Simulation summary

| Formula | Space group | Functional | Result | measured |
|---|---|---|---|---|
| CuHg(SeO3)2 | P21/c | optB86b-vdW | lattice constant a 7.634 Å; lattice constant b 10.448 Å; lattice constant c 7.395 Å; cell angle β 94.20 degrees | - |
| LaCu2 | P6/mmm | r2SCAN0 | volume 21 Å³ per atom | volume 20.76 Å³/atom (diffraction) |